First-principles data

With LDA, we obtain for Ga2B2AsBi3 (space group C2) (remark: doubtful: it includes the strain energy of another functional's geometry) a formation energy referenced to the I-42m phases of Ga4AsBi3 and B4AsBi3 of 59.89 meV per atom.
Measurements on YNiBi (F-43m) find a hole mass of 0.4 m_e (powder, 300 K, density-of-states mass from Seebeck and Hall data). With PBEsol, we obtain for half-Heusler YNiBi (remark: doubtful: the gap is so narrow that the bands may be inverted) a hole effective mass (harmonic mean over directions) of 0.188 m₀.
Calculations on Ba2 Lu2 O5 (space group P4/mmm, No. 123) (under 12 GPa pressure) with r²SCAN yield a cell parameter a of 4.221 Å, a unit cell dimension c of 7.861 Å, a volumetric mass density of 8.355 g/cc, a mean nearest-neighbour distance of 2.242 Å, a shortest Ba nearest-neighbour distance of 2.686 Å and a longest Ba–neighbour distance in the first coordination sphere of 3.098 Å.
With PBEsol+SOC, we obtain for TiAgF6 (space group P-1) a net spin moment of 0.12 μ_B/atom.
With HSE06, we obtain for Mg1 Mn1 P1 (space group P4/nmm, No. 129) (remark: doubtful) a volume of 16.5 A^3/atom.
Calculations on In4 Sb1 Sn1 (space group P4mm, No. 99) with r²SCAN yield a min. optical phonon freq. at Γ (imag. as negative) of -35.10 cm-1.
Experiment gives unstrained O3 Pb2 (P21/c) a static permittivity of 15 (powder, 300 K, dielectric measurement). With PBEsol, we obtain for O3 Pb2 (space group P21/c, No. 14) ([100] axis strained uniaxially by +3%) (remark: doubtful) a static dielectric constant of 32.9.
Calculations on TiAgAu (space group I4mm) (on the lattice of TiPtAu) with HSE06 yield a calculated electronic band gap of 0.00 eV.
With SevenNet-0 (machine-learned potential), we obtain for Hf1 Mo1 Zn4 (space group F-43m, No. 216) a ΔH_f of -0.16 eV atom⁻¹.
Calculations on Pt1 S2 Se4 Zr2 (space group P3m1, No. 156) with rVV10 yield a ΔH_f of -1.07 eV atom⁻¹.
Calculations on Sr4S2BrCl3 (space group Cm) with PBEsol yield a static dielectric constant of 7.1.
Measurements on unstrained PtNi3 (Cu3Au type (L1_2), ordered, Pm-3m) find a saturation moment per atom of 0.38 μB (annealed, ordered; extrapolated to 0 K). With PBEsol, we obtain for L12 PtNi3 (space group Pm-3m) (+0.5% biaxial strain in the (001) plane) a net spin moment of 0.60 μ_B/atom.
With HSE06+BSE, we obtain for HfMo2O8 (space group P-3m1) (-1.2% biaxial strain in the (0001) plane) a binding energy of the first direct exciton of 1.427 eV, an energy of the lowest optically active exciton of 3.636 eV and a refractive index at λ = 589 nm from the Bethe–Salpeter equation of 2.036.
With r2SCAN+D3(BJ)-ATM, we obtain for As2 Au2 Ge1 Sn1 (space group P1, No. 1) a formation energy referenced to the C2 phases of AuSnAs and AuGeAs of 11.84 meV per atom.
Calculations on B1 Mg3 N3 (space group P63/mmc, No. 194) (+1.5% biaxial (0001) strain at constant perpendicular cell length) with HSE06 yield a calculated electronic band gap of 2.46 eV.
Calculations on MgHfAu2 (space group Fm-3m) with PBEsol yield a density of states within about 0.2 eV of the Fermi energy of 0.488 states/eV per atom, a Fermi-surface average of v_F of 6.655 10⁵ m/s, a G_Hill of 40.52 GPa, a VRH Young's modulus of 110.7 GPa, an elastic stiffness constant C11 of 165.5 GPa and an elastic stiffness constant C12 of 123.1 GPa.
In the lab, unstrained ZnS (F-43m) shows a thermal conductivity of 27 W/(m K) (m-ZnS grade). In the lab, unstrained ZnS (sphalerite, F-43m) shows a thermal conductivity of 26.6 W/(m K). In the lab, unstrained ZnS (wurtzite, P63mc) shows a thermal conductivity of 27 W/(m K) (in the basal plane). With PBEsol, we obtain for wurtzite ZnS (space group P63mc) (+0.75% uniaxial strain along [1-100]) a min. optical phonon freq. at Γ (imag. as negative) of 68.80 cm-1, an average lattice thermal conductivity at room temperature of 39.63 W/(m·K), a phonon thermal conductivity κ_ph in the plane normal to c at room temperature of 39.88 W/(m·K), a c-axis phonon thermal conductivity κ_ph at room temperature of 39.15 W/(m·K) and an average κ_L at room temperature (isotopically pure) of 44.85 W/(m·K).
With PBEsol, we obtain for Al1 Co2 Cu1 (space group I4/mmm, No. 139) a min. optical phonon freq. at Γ (imag. as negative) of 173.3 cm-1.
Calculations on Ti2PdNi3Al2 (space group P-4m2) with SCAN+rVV10 yield a volume of 12.9 A^3/atom.
With r²SCAN, we obtain for In3 Pd3 Pt3 Sc2 Zr1 (space group Imm2, No. 44) (remark: doubtful: the cell and its end members may not have kept one structure) a formation energy referenced to the F-43m phases of ScPtPdIn and ZrPtPdIn of -0.579 meV per atom.
Calculations on NbNi5 (space group Cmmm) with PBEsol (remark: without LO-TO splitting) yield a highest optical phonon frequency at Γ of 274 cm-1.
With LDA, we obtain for In2SnS (space group I-42d) a volume of 30.1 A^3/atom.
Calculations on Al4 Mg1 Sr1 (space group P6/mmm, No. 191) ([11-20] axis strained uniaxially by -1%) with HSE06 yield a volume of 22.2 A^3/atom.
Calculations on Mg5ZnS3Se3 (space group R3) with HSE06 yield a calculated electronic band gap of 3.59 eV.